Task: estimate the rev-vdW-DF2 result for potassium magnesium carbonate (R$\bar{3}$m, #166).
Answer: lattice parameter along the a axis 5.177 Å and unit-cell edge length c 17.125 Å
Experiment gives it a = 5.155, c = 17.31 Å (298 K, synchrotron powder XRD).

Q: What does G0W0@r²SCAN give for spinel Sn3N4 (Fd-3m) (on the r2SCAN structure)?
A: The calculated E$_{gap}$ is 1.6 eV.
Measurements on Sn3N4 (Fd-3m) find a band gap of 1.55 eV (γ, spinel).